First-principles data

LaPS (Imm2)
functional: GGA-PBE
E_form: -1.62 eV per atom

NaMnO2 (Cmc21)
functional: r2SCAN+U+rVV10
maximum magnetic moment on an individual atom: 3.31 Bohr magnetons
magnetisation μ_0M: 0.00 T
magnetic energy difference ΔE = E_other − E_FM (lowest-energy other order): -51 meV per magnetic atom
experiment: NaMnO2 (C2/m): ordered moment = 2.92 μB (for Mn, neutron powder diffraction)

rock-salt ZrS (Fm-3m)
functional: r²SCAN
mass density: 5.74 g/cm3
E_coh per atom: 5.88 eV per atom
DOS at the Fermi level: 0.658 per eV per atom

NiMnO2(OH) (Cmc21)
functional: PBEsol+DMFT at 600 K
smaller of the magnetic-ion shares of the valence and conduction band edge states in DMFT, taken as 0 when no gap exists or a wide band sets it: 55 %

CsRbNa2H4 (P4mm)
functional: HSE
computed bandgap: 3.56 eV

In4AsP3 (Amm2)
functional: r2SCAN+rVV10
net magnetization: 0.00 Bohr magnetons per atom

MgFeGaS4 (I-4)
functional: r²SCAN
net magnetization: 0.00 Bohr magnetons per atom

Mn2O3 (Imm2)
functional: r2SCAN+U
net magnetization: 1.60 Bohr magnetons per atom

MnNi3Be4 (I4/mmm)
functional: r2SCAN+rVV10
maximum magnetic moment on an individual atom: 2.95 Bohr magnetons
magnetisation μ_0M: 0.40 T
unsigned degree of spin polarisation at E_F: 16 %
magnetic energy difference ΔE = E_other − E_FM (lowest-energy other order): 81 meV per magnetic atom

Cs4ThO4 (C2/m)
functional: r2SCAN+rVV10
E_form: -2.26 eV per atom

Pb2BiO2(AsO4) (Cmc21)
functional: r²SCAN
mass density: 7.98 g/cm3
E_coh per atom: 4.17 eV per atom

Li3LuF6 (Pmn21)
functional: r²SCAN
net magnetization: 0.00 Bohr magnetons per atom

TaSCl (R3m)
functional: r²SCAN
mass density: 6.85 g/cm3
energy relative to the most stable decomposition products: 50 meV atom⁻¹
E_coh per atom: 5.40 eV per atom

Al3BC (R3m)
functional: r²SCAN
E_form: -0.15 eV per atom

POCl3 (Pnma)
functional: HSE
computed bandgap: 6.19 eV

GdMg2Ag (Fm-3m)
functional: r²SCAN
maximum magnetic moment on an individual atom: 7.37 Bohr magnetons
magnetisation μ_0M: 0.00 T
unsigned degree of spin polarisation at E_F: 0.0 %
magnetic energy difference ΔE = E_other − E_FM (lowest-energy other order): -68 meV per magnetic atom

CsPrSe2 (R-3m)
functional: GGA-PBE
E_form: -1.73 eV per atom

LiRe2N4 (Pnnm)
functional: r²SCAN
net magnetization: 0.00 Bohr magnetons per atom

La2NiAu (P21/m)
functional: r²SCAN
bulk modulus: 65 GPa

PbLu2F8 (P21/m)
functional: HSE
computed bandgap: 7.19 eV

Tl7Fe2F11 (Imm2)
functional: r2SCAN+U
volume: 18.4 A^3/atom

Ca2CdSb2 (Pnma)
functional: r2SCAN+rVV10
volume: 29.3 A^3/atom
experiment: volume = 29.25 Å³/atom (120 K, diffraction)

MgMoO4 (P6422)
functional: GGA-PBE
computed bandgap: 4.34 eV
experiment: MgMoO4 (C2/m): band gap = 4.97 eV (single crystal, optical absorption edge)

Mn(BF4)F (Cmc21)
functional: r2SCAN+U+rVV10
mass density: 2.84 g/cm3
energy relative to the most stable decomposition products: 47 meV atom⁻¹

YbLu2F8 (Cm)
functional: HSE
net magnetization: 0.00 Bohr magnetons per atom

K2BaSn4 (I4/mcm)
functional: GGA-PBE
computed bandgap: 0.00 eV

Ba2SrWO6 (C2/m)
functional: GGA-PBEsol
volume: 15.5 A^3/atom

Hf3Rh2Si3 (Cmcm)
functional: GGA-PBE
E_form: -0.98 eV per atom

LiVBr3 (R32)
functional: r2SCAN+rVV10
maximum magnetic moment on an individual atom: 2.53 Bohr magnetons
magnetisation μ_0M: 0.00 T
magnetic energy difference ΔE = E_other − E_FM (lowest-energy other order): -86.4 meV per magnetic atom

Ni21Ru2B6 (Fm-3m)
functional: GGA-PBEsol
net magnetization: 0.13 Bohr magnetons per atom

MoO3 (Pm)
functional: r2SCAN+rVV10
mass density: 4.57 g/cm3
energy relative to the most stable decomposition products: 44 meV atom⁻¹
E_coh per atom: 5.69 eV per atom
experiment: MoO3 (orthorhombic, Pnma): density = 4.692 g/cm³, cohesive energy = 2136 kJ/mol (atomization energy at 0 K)

LiCrTcO4 (Pmma)
functional: r2SCAN+U
mass density: 5.01 g/cm3
energy relative to the most stable decomposition products: 4 meV atom⁻¹